{"compound": "YHf2B6", "space_group": "P6/mmm", "method": "PBEsol", "volume [Å³ per atom]": 10}
{"compound": "HfCoAl2", "space_group": "Cmcm", "method": "LDA", "volume [Å³ per atom]": 15}
{"compound": "Sc5W2C7", "space_group": "C2/m", "method": "r²SCAN+rVV10", "volume [Å³ per atom]": 12}
{"compound": "MgInBr3", "space_group": "Pnma", "method": "r²SCAN", "volume [Å³ per atom]": 29, "measured": "volume 28.69 Å³/atom (diffraction)"}
{"compound": "Sc4As3Te", "space_group": "Cmmm", "method": "r²SCAN+rVV10", "volume [Å³ per atom]": 21}
{"compound": "Sc17Ir6WO36", "space_group": "P1", "method": "r²SCAN", "volume [Å³ per atom]": 12}
{"compound": "TaNb8", "space_group": "I4/mmm", "method": "PBEsol", "volume [Å³ per atom]": 18}
{"compound": "Ag16Al15AsTe8Se24", "space_group": "P1", "method": "r²SCAN", "volume [Å³ per atom]": 26}
{"compound": "Ba7MgAs16S32", "space_group": "P1", "method": "HSEsol", "volume [Å³ per atom]": 26}
{"compound": "rock-salt RbI", "space_group": "Fm-3m", "method": "r²SCAN+rVV10", "volume [Å³ per atom]": 49, "measured": "volume 49.47 Å³/atom (diffraction)"}
{"compound": "Pt3GaB", "space_group": "R32", "method": "r²SCAN", "volume [Å³ per atom]": 15}
{"compound": "pseudowollastonite-type SrSiO3", "method": "r²SCAN+rVV10", "volume [Å³ per atom]": 15, "measured": "volume 14.92 Å³/atom (293 K, diffraction)"}
{"compound": "Li6V2O7", "space_group": "P-1", "method": "r²SCAN+rVV10", "volume [Å³ per atom]": 9}
{"compound": "Ag8Sn3", "space_group": "P21/m", "method": "r²SCAN", "volume [Å³ per atom]": 19}
{"compound": "Ca2Ga2GeO7", "space_group": "Cmm2", "method": "r²SCAN", "volume [Å³ per atom]": 14}
{"compound": "BaZnP2O7", "space_group": "P-1", "method": "r²SCAN+rVV10", "volume [Å³ per atom]": 13, "measured": "volume 13.01 Å³/atom (diffraction)"}
{"compound": "Sc3Au2Hg3", "space_group": "P-62m", "method": "r²SCAN", "volume [Å³ per atom]": 21}
{"compound": "HfZr5N5", "space_group": "C2/m", "method": "OFR2", "volume [Å³ per atom]": 13}
{"compound": "Sc3Mg4Al", "space_group": "P4mm", "method": "PBEsol", "volume [Å³ per atom]": 22}
{"compound": "SrMg4Ag2", "space_group": "P42/mnm", "method": "r²SCAN+rVV10", "volume [Å³ per atom]": 24}
{"compound": "NbSi", "space_group": "Cmcm", "method": "PBEsol", "volume [Å³ per atom]": 15}
{"compound": "Ca4Zr3TiO12", "space_group": "P-1", "method": "HSE06", "volume [Å³ per atom]": 12}
{"compound": "SmPt4Al6", "space_group": "P-6m2", "method": "MS2", "volume [Å³ per atom]": 17}
{"compound": "Y4Ga2N", "space_group": "I4/mmm", "method": "PBEsol", "volume [Å³ per atom]": 23}
{"compound": "Mn3(PO4)2", "space_group": "P21/c", "method": "r²SCAN+U", "volume [Å³ per atom]": 12, "measured": "volume 12.00 Å³/atom (diffraction)"}
{"compound": "Hf2AlN MAX phase", "space_group": "P63/mmc", "method": "HSE06", "volume [Å³ per atom]": 16}
{"compound": "MgMnHf2O6", "space_group": "R3", "method": "r²SCAN+U", "volume [Å³ per atom]": 12}
{"compound": "LiFeCl4", "space_group": "P21/c", "method": "r²SCAN+U+rVV10", "volume [Å³ per atom]": 23}
{"compound": "Sr16Rh8Ta7NbO48", "space_group": "I4/m", "method": "r²SCANh", "volume [Å³ per atom]": 12}
{"compound": "In2HfO5", "space_group": "Pnma", "method": "PBE0", "volume [Å³ per atom]": 13}
{"compound": "Ti5Ge3", "space_group": "P63/mcm", "method": "r²SCAN", "volume [Å³ per atom]": 16, "measured": "volume 16.06 Å³/atom (diffraction)"}
{"compound": "La5AuTe4", "space_group": "I4/m", "method": "r²SCAN+rVV10", "volume [Å³ per atom]": 33}